Simulation summary

crystal  symmetry  case  functional  average volume per atom [Å³ per atom]  experiment
trigonal Hf₂ZrSeTe₅  #156  pressure: 8 GPa  HSE06+D3(BJ)  23.6  -
rock-salt BaO  Fm-3m  -  PBEsol  20.7  -
B20 PtAl  -  ε_[111] = +3.6%, uniaxial  PBEsol  14.6  -
NiAs-type magnesium telluride  -  -  MACE-MPA-0 (machine-learned potential)  26.6  MgTe (P63mc): volume 33.00 Å³/atom (diffraction)